{"formula": "ZrNi2Si2", "sg": "I4/mmm", "case": "at 2.5 GPa", "xc": "PBEsol", "remark": "without LO-TO splitting", "ω_max(Γ) [cm⁻¹]": 513}
{"formula": "ScVO3", "sg": "R3c", "xc": "r2SCAN", "average volume per atom [Å³ per atom]": 10.8}
{"formula": "rhombohedral Ti3N4", "sg": "R-3m", "xc": "r2SCAN", "average volume per atom [Å³ per atom]": 9.9}
{"formula": "ZrTi2AlIn2", "sg": "I4/mmm", "xc": "PET-OMat-S (machine-learned potential)", "average volume per atom [Å³ per atom]": 19.3}
{"formula": "WRuCu2", "sg": "Ama2", "xc": "AM05", "remark": "doubtful: it includes the strain energy of another functional's geometry", "formation enthalpy [eV/atom]": 0.22}
{"formula": "tetragonal YHfGa6", "sg": "P4/mmm", "xc": "HSE06", "average volume per atom [Å³ per atom]": 18.1}
{"formula": "zinc-blende GaN", "sg": "F-43m", "case": "+3% shear strain between [110] and [001]", "xc": "r2SCAN", "mean distance to the closest neighbouring atom [Å]": 1.937, "shortest center-to-vertex distance in the Ga coordination polyhedron [Å]": 1.937, "longest Ga–X distance (X = first-shell neighbor) [Å]": 1.960}
{"formula": "V2AlC MAX phase", "sg": "P6_3/mmc", "expt.": "resistivity = 25 μΩ cm (300 K), resistivity = 80 μΩ cm (polycrystal, 295 K, four-probe)", "xc": "PBEsol", "ρab (phonon-limited, 300 K) [μΩ cm]": 12.22, "phonon contribution to the c-axis resistivity at 300 K [μΩ cm]": 47.63, "electron-phonon coupling constant λ": 0.258, "electron mean free path at 300 K [nm]": 8.126}
{"formula": "cubic VFeCoGa", "sg": "F-43m", "case": "ε_biax = -0.8% in the (001) plane", "xc": "PBEsol", "lowest optical phonon frequency at Γ (imaginary shown as negative) [cm⁻¹]": 203.3}
{"formula": "hexagonal La2ZnAgGe2", "sg": "P-6m2", "xc": "MACE-MPA-0 (machine-learned potential)", "arithmetic mean of the Voigt and Reuss shear moduli [GPa]": 36.22, "Hill Young's modulus EH [GPa]": 91.46, "C11 [GPa]": 133.2, "C12 [GPa]": 42.04, "C13 [GPa]": 46.32, "C33 [GPa]": 69.44}
{"formula": "orthorhombic PtAg2Cu", "sg": "Cmmm", "xc": "HISS", "lowest optical phonon frequency at Γ (imaginary shown as negative) [cm⁻¹]": 57.53}
{"formula": "orthorhombic SnS2", "sg": "Pna2_1", "xc": "r2SCAN", "average volume per atom [Å³ per atom]": 28.5}
{"formula": "rhombohedral PbSnSSe", "sg": "R3m", "case": "ε_biax = -2% in the (0001) plane", "xc": "r2SCAN", "remark": "doubtful", "c-axis length [Å]": 21.20, "mean distance to the closest neighbouring atom [Å]": 2.943, "shortest center-to-vertex distance in the S coordination polyhedron [Å]": 2.901, "longest S–X distance (X = first-shell neighbor) [Å]": 2.981}
{"formula": "monoclinic C2H6Zn", "sg": "P2_1/c", "case": "under an applied pressure of 1.5 GPa", "expt.": "C2H6Zn (P21/c): a = 7.457 Å (single crystal, 150 K, single-crystal X-ray diffraction, on the paper's own axes)", "xc": "HSE06+D3", "a [Å]": 3.770, "lattice constant b [Å]": 6.645, "c-axis length [Å]": 7.152, "crystallographic density Dx [g/cm3]": 2.021, "mean distance to the closest neighbouring atom [Å]": 1.185, "shortest center-to-vertex distance in the Zn coordination polyhedron [Å]": 1.933}
{"formula": "monoclinic Ge4SSe2Te", "sg": "P2/m", "xc": "r2SCAN", "average volume per atom [Å³ per atom]": 22.7}
{"formula": "tetragonal Mg4IrCu", "sg": "I422", "case": "under an applied pressure of 2.5 GPa", "xc": "vdW-DF-cx", "average volume per atom [Å³ per atom]": 17.5}
{"formula": "rhombohedral VGaF6", "sg": "R-3", "case": "biaxially strained by +2.25% in the (0001) plane, cell otherwise fixed", "xc": "HSE12s", "magnetic moment per atom [μB per atom]": 0.25}
{"formula": "Ruddlesden-Popper Ba2SnO4", "sg": "I4/mmm", "case": "ε_biax = -1.6% in the (001) plane", "expt.": "unstrained Ba2SnO4 (I4/mmm): volume = 16.17 Å³/atom (diffraction)", "xc": "TM", "average volume per atom [Å³ per atom]": 16.2}
{"formula": "cubic ScIr2Ga", "sg": "Fm-3m", "case": "biaxially strained by +2% in the (110) plane, cell otherwise fixed", "xc": "r2SCAN", "calculated energy band gap [eV]": 0.00}
{"formula": "tetragonal scheelite BiVO4", "sg": "I4_1/a", "case": "ε_biax = +1.5% in the (110) plane", "xc": "mBEEF", "calculated energy band gap [eV]": 2.44}
{"formula": "hexagonal TaNiCo", "sg": "P6_3/mmc", "case": "lattice parameters set to TaIrCo values", "xc": "PBEsol", "mean distance to the closest neighbouring atom [Å]": 2.509, "mean Ni-site bond distance (CN = 14) [Å]": 2.757}
{"formula": "trigonal ErSc3In2N6", "sg": "P3m1", "xc": "HSE06", "calculated energy band gap [eV]": 0.00}
{"formula": "Ge6SiC", "sg": "R3m", "case": "-0.5% uniaxial strain along [0001]", "xc": "r²SCAN+rVV10", "average volume per atom [Å³ per atom]": 19.5}
{"formula": "Au2InAlS2Se2", "sg": "C2", "xc": "r2SCAN", "average volume per atom [Å³ per atom]": 24.9}